Simulation summary

BaPo(BO3)2 in R-3 by r2SCAN => formation energy -2.34 eV/atom
cesium lutetium manganese selenide CsLuMnSe3 in Cmcm by r2SCAN => TN 117 K, T_ord (mean field) 261 K, Curie-Weiss temperature θCW -324 K, bandwidth of spin-wave excitations 31 meV, largest spin-wave velocity 19 km/s
Cu2Ga2Te3S in C2 by r2SCAN+rVV10 => electric field gradient Vzz at Cu -1.93 ×10²¹ V/m², electric field gradient asymmetry η at the copper nucleus 0.82, absolute value of eQV_zz/h at the copper nucleus 10.2 MHz, highest NQR transition frequency for Cu 5.67 MHz, electric field gradient Vzz at Ga -0.85 ×10²¹ V/m², electric field gradient asymmetry η at the gallium nucleus 0.88
ZrPd6Sb in P4/mmm by r2SCAN => atomic volume 16.1 Å^3/atom
intermetallic Ca2YPt3 in Cmmm by r2SCAN => atomic volume 21.0 Å^3/atom
ZrIrSi in Pnma by r2SCAN => N(EF) 0.56 per eV per atom
Na2MnN2 in Ibam by r2SCAN shifted to the HSE06 gap => calculated blueshift of the absorption onset from the bandgap 0.64 eV, direct absorption edge (α = 10 μm⁻¹) 2.81 eV, direct absorption coefficient at 589 nm 0.00 per μm, ideal solar conversion efficiency of a 0.5 micron thick PV cell without phonon-assisted absorption 7.3 %
Mn3O2F4 in P42/mnm by r2SCAN+U => me* in the ab plane 6.4 m_0, conduction-band effective mass along c 6.2 m_0
cesium mercury protactinium chloride CsHgPaCl6 in P-31c by r2SCAN+rVV10 => electric field gradient Vzz at Cs -1.55 ×10²¹ V/m², electric field gradient asymmetry η at the cesium nucleus 0.00, absolute value of eQV_zz/h at the cesium nucleus 0.128 MHz, highest NQR transition frequency for Cs 0.027 MHz, electric field gradient Vzz at Pa 2.51 ×10²¹ V/m², electric field gradient asymmetry η at the protactinium nucleus 0.00
C3H8ClNO2 in P21/c by r2SCAN+rVV10 => atomic volume 9.2 Å^3/atom [observed: volume = 9.75 Å³/atom (173 K, diffraction)]
HfZr2NiAu2Al3 in Amm2 by r2SCAN => K0 149 GPa
Sr4BiP2 in I-42d by r2SCAN+rVV10 => formation energy -1.15 eV/atom